Calculated properties

## AgGaTeSe [Cc]
GW (G0W0 from r2SCAN) results
calculated bandgap energy: 1.5 eV

## monoclinic CoP<sub>2</sub> [No. 14], on the r2SCAN structure
G0W0 from r2SCAN results
calculated bandgap energy: 0.8 eV
measured: band gap = 0.34 eV (powder, temperature dependence of resistivity)

## CuN3 [I41/a], on the r2SCAN structure
G0W0 from PBE results
calculated bandgap energy: 2.8 eV
measured: band gap = 4.17 eV

## orthorhombic La<sub>3</sub>CuO<sub>2</sub>S<sub>3</sub> [No. 62], on the r2SCAN structure
G0W0 from r2SCAN, plus r2SCAN's shift by spin-orbit coupling results
calculated bandgap energy: 2.1 eV

## kesterite CZGS [#82]
GW (G0W0 from r2SCAN) results
calculated bandgap energy: 1.9 eV
measured: band gap = 1.85 eV (kesterite, direct)

## orthorhombic Ba<sub>5</sub>TaN<sub>4</sub>F<sub>2</sub> [No. 38]
hybrid DFT (HSE06) results
calculated bandgap energy: 0.9 eV

## seligmannite (PbCuAsS<sub>3</sub>), on the r2SCAN structure
G0W0 from r2SCAN results
calculated bandgap energy: 1.8 eV
measured: band gap = 1.33 eV (295 K)

## monoclinic CdSnSbAs [No. 9]
GW (G0W0 from HSE06) results
calculated bandgap energy: 0.2 eV

## trigonal KAgCrBr<sub>6</sub> [No. 149]
hybrid DFT (HSE06) results
calculated bandgap energy: 0.2 eV

## orthorhombic MnRhO<sub>4</sub> [No. 65]
hybrid DFT (HSE06) results
calculated bandgap energy: 0.5 eV

## AgPdMoO5 [C2/c]
hybrid DFT (HSE06) results
calculated bandgap energy: 0.3 eV

## monoclinic TlV<sub>2</sub>Cl<sub>8</sub> [No. 12]
hybrid DFT (HSE06) results
calculated bandgap energy: 0.3 eV

## LaMoO4 [I41/a]
GW (G0W0 from r2SCAN) results
calculated bandgap energy: 1.2 eV

## monoclinic Ba<sub>2</sub>ZnV<sub>2</sub>O<sub>8</sub> [No. 14], on the r2SCAN structure
G0W0 from r2SCAN results
calculated bandgap energy: 5.7 eV

## monoclinic KCu<sub>3</sub>S<sub>2</sub> [No. 12], on the r2SCAN structure
G0W0 from HSE06 results
calculated bandgap energy: 1.9 eV
measured: band gap = 1.46 eV (powder, UV-vis absorption)

## tetragonal CaNiN [No. 131]
hybrid DFT (HSE06) results
calculated bandgap energy: 0.7 eV